Computed values

With HSE06, we obtain for a Ga atom occupying a Hg lattice site in monoclinic HgAg2GeS3Se in Cm (site fraction 1/4) a calculated maximum bandgap in the neighbourhood of the Fermi energy of 0.777 eV and a calculated HOMO-LUMO gap of 0.000 eV.
With HSE06, we obtain for a neutral Fe self-interstitial in triclinic FeZnPO5 in P-1 (32 atoms per supercell) a calculated maximum bandgap in the neighbourhood of the Fermi energy of 0.717 eV, a calculated HOMO-LUMO gap of 0.277 eV, a cell spin magnetic moment of 4 μB and a largest single-site spin moment (m_max) of 4.083 μB.
With HISS, we obtain for a S atom occupying an I lattice site in monoclinic AlSeI in C2/m (site fraction 1/12) a calculated maximum bandgap in the neighbourhood of the Fermi energy of 3.022 eV and a largest single-site spin moment (m_max) of 0.205 μB.
With HSE06, we obtain for a Sb atom occupying a Sc lattice site in zircon-type VScO4 (site fraction 1/6) a calculated maximum bandgap in the neighbourhood of the Fermi energy of 2.647 eV and a calculated HOMO-LUMO gap of 2.647 eV. In the lab, undoped VScO4 (I41/amd) shows an optical gap of 3.49 eV (77 K, lowest band of the luminescence excitation spectrum).
Calculations on Hg substituting for In (next to 4 As) in In2Al5P2As5 in Cm (1 in 6) with HSE06 yield a calculated maximum bandgap in the neighbourhood of the Fermi energy of 1.338 eV and a calculated HOMO-LUMO gap of 0.000 eV.
With PBEsol, we obtain for a P atom occupying a S lattice site (site 2 of 2) in orthorhombic Zn2Cd2S3Se in Amm2 (site fraction 1/12) a calculated maximum bandgap in the neighbourhood of the Fermi energy of 1.043 eV and a calculated HOMO-LUMO gap of 0.000 eV.
With HSE06, we obtain for rhombohedral BiCaO3 in R3 a calculated maximum bandgap in the neighbourhood of the Fermi energy of 3.251 eV and a calculated HOMO-LUMO gap of 3.251 eV.
With r²SCAN+D4, we obtain for rhombohedral LaGaO3 in R-3c a calculated maximum bandgap in the neighbourhood of the Fermi energy of 4.529 eV and a calculated HOMO-LUMO gap of 4.529 eV. When LaGaO3 (Pnma) is measured, the band gap is 4.4 eV.
Calculations on a Li atom occupying a Zn lattice site (site 2 of 2) in monoclinic Zn2MgO3 in P2_1/m (site fraction 1/8) with r2SCAN yield a calculated maximum bandgap in the neighbourhood of the Fermi energy of 2.900 eV and a calculated HOMO-LUMO gap of 0.000 eV. As measured, Zn2MgO3 (alloy, P63mc) has a band gap of 3.99 eV (film, optical transmission).
Calculations on an In atom occupying a Hg lattice site (4-fold site) in monoclinic Hg2TeBr3 in P2_1/c (12.5% In doping) with HSE06+D3(BJ) yield a calculated maximum bandgap in the neighbourhood of the Fermi energy of 1.695 eV and a calculated HOMO-LUMO gap of 0.000 eV. Experimentally, undoped Hg2TeBr3 (P21/c) has a band gap of 2.03 eV (optical absorption edge).
With HSE06@PBE, we obtain for a neutral Ar interstitial in tetragonal BiMgK in P4/nmm (24 atoms per supercell) a calculated maximum bandgap in the neighbourhood of the Fermi energy of 1.051 eV and a calculated HOMO-LUMO gap of 1.051 eV. In experiments on undoped BiMgK (P4/nmm), the band gap is 0.02 eV (single crystal, 5.2 K, scanning tunnelling spectroscopy).
With PBEsol, we obtain for GaAlBP3 in P3m1 a calculated maximum bandgap in the neighbourhood of the Fermi energy of 0.411 eV and a calculated HOMO-LUMO gap of 0.411 eV.
Calculations on a neutral O interstitial in trigonal GaIn5P4As2 in P3m1 (36 atoms per supercell) with HSE06 yield a calculated maximum bandgap in the neighbourhood of the Fermi energy of 1.150 eV and a calculated HOMO-LUMO gap of 1.150 eV.
Calculations on a S atom occupying a Te lattice site (3-fold site) in orthorhombic AgTe3I in Pmna (site fraction 1/24) with r²SCAN+D3(BJ) yield a calculated maximum bandgap in the neighbourhood of the Fermi energy of 1.210 eV and a calculated HOMO-LUMO gap of 1.210 eV.
With HSE06, we obtain for an I atom occupying a Te lattice site in cubic Zn3BeTe4 in P-43m (site fraction 1/16) a calculated maximum bandgap in the neighbourhood of the Fermi energy of 2.542 eV and a calculated HOMO-LUMO gap of 0.000 eV.
Calculations on a Te atom occupying a Pb lattice site (3-fold site) in red lead (Pb3O4) (site fraction 1/12) with MS2 yield a calculated maximum bandgap in the neighbourhood of the Fermi energy of 1.252 eV and a calculated HOMO-LUMO gap of 1.252 eV. Measurements on undoped Pb3O4 (red lead, P42/mbc) find a band gap of 2.14 eV.
Calculations on a Ga atom occupying a Si lattice site (site 3 of 6) in triclinic PtSi3P2 in P1 (site fraction 1/24) with HSE06 yield a calculated maximum bandgap in the neighbourhood of the Fermi energy of 0.835 eV and a calculated HOMO-LUMO gap of 0.000 eV.
Calculations on Mg substituting for Sr (8-fold site) in Sr3WO6 in P21/c (8.33% Mg) with DD-RSH-CAM yield a calculated maximum bandgap in the neighbourhood of the Fermi energy of 6.110 eV and a calculated HOMO-LUMO gap of 6.110 eV.
Calculations on ZnN4H8Cl2 in C2/m with r²SCAN+D4 yield a calculated maximum bandgap in the neighbourhood of the Fermi energy of 5.250 eV and a calculated HOMO-LUMO gap of 5.250 eV.
Calculations on Si substituting for Te in zinc-blende CdTe in F-43m (1 in 16) with HSE06 (remark: doubtful: the k-mesh, or the interpolation on it, may be too coarse) yield a calculated maximum bandgap in the neighbourhood of the Fermi energy of 0.846 eV, a cell spin magnetic moment of 2 μB and a largest single-site spin moment (m_max) of 0.286 μB. As measured, undoped CdTe (sphalerite, F-43m) has a band gap of 1.5 eV (at Γ).
With HSE06+D3(BJ), we obtain for AsSBr in P21/m a calculated maximum bandgap in the neighbourhood of the Fermi energy of 1.866 eV and a calculated HOMO-LUMO gap of 1.866 eV. When AsSBr (phase not stated) is measured, the band gap is 2.5 eV (thermal gap from conductivity, conductivity versus temperature).
Calculations on a neutral As vacancy in CaSnAs2O8 in C2/m (48-atom cell) with HISS yield a calculated maximum bandgap in the neighbourhood of the Fermi energy of 2.816 eV, a calculated HOMO-LUMO gap of 2.816 eV, a cell spin magnetic moment of 1 μB and a largest single-site spin moment (m_max) of 0.375 μB.
Calculations on a Sb atom occupying a Ge lattice site (next to 3 Si and 1 Sn) in monoclinic SnSi5Ge6 in P2 (site fraction 1/12) with LDA+SOC yield a calculated maximum bandgap in the neighbourhood of the Fermi energy of 0.254 eV and a calculated HOMO-LUMO gap of 0.000 eV.
With PBEsol, we obtain for tetragonal Zn2Cd2SeTe3 in P-4m2 a calculated maximum bandgap in the neighbourhood of the Fermi energy of 0.705 eV and a calculated HOMO-LUMO gap of 0.705 eV.
With HSE06, we obtain for rhombohedral ZnGaInO4 in R3m a calculated maximum bandgap in the neighbourhood of the Fermi energy of 3.042 eV and a calculated HOMO-LUMO gap of 3.042 eV. Experiment gives ZnGaInO4 (R-3m) a band gap of 3.5 eV (single crystal).
Calculations on a neutral B-on-Se antisite in a sheet of BSe (36-atom cell) with WC yield a calculated maximum bandgap in the neighbourhood of the Fermi energy of 1.704 eV and a calculated HOMO-LUMO gap of 0.000 eV.
With PBEsol, we obtain for Zn3WN4 in I-42m a calculated maximum bandgap in the neighbourhood of the Fermi energy of 2.128 eV and a calculated HOMO-LUMO gap of 2.128 eV. In experiments on Zn3WN4 (Pmn21), the band gap is 4.0 eV (powder, diffuse reflectance).
With HSE06, we obtain for a Ga atom occupying a Sn lattice site in tetragonal Sn6SiO8 in I-4m2 (site fraction 1/12) a calculated maximum bandgap in the neighbourhood of the Fermi energy of 1.071 eV, a calculated HOMO-LUMO gap of 1.071 eV, a cell spin magnetic moment of 1 μB and a largest single-site spin moment (m_max) of 0.152 μB.
With r²SCAN+D3(BJ), we obtain for orthorhombic BH3S in Pmc2_1 a calculated maximum bandgap in the neighbourhood of the Fermi energy of 5.005 eV and a calculated HOMO-LUMO gap of 5.005 eV.
With r2SCAN, we obtain for a neutral Mg self-interstitial in tetragonal MgLiBN2 in I-4m2 (45 atoms per supercell) a calculated maximum bandgap in the neighbourhood of the Fermi energy of 2.198 eV and a calculated HOMO-LUMO gap of 0.749 eV.
With HSE06, we obtain for a Mo substitutional in trigonal Ge in P-3m1 (site fraction 1/36) a calculated maximum bandgap in the neighbourhood of the Fermi energy of 0.724 eV, a calculated HOMO-LUMO gap of 0.724 eV, a cell spin magnetic moment of 2 μB and a largest single-site spin moment (m_max) of 1.627 μB.
Calculations on orthorhombic ordered PbS0.875Se0.125 in Cmmm with HSE06 yield a calculated maximum bandgap in the neighbourhood of the Fermi energy of 0.812 eV and a calculated HOMO-LUMO gap of 0.812 eV.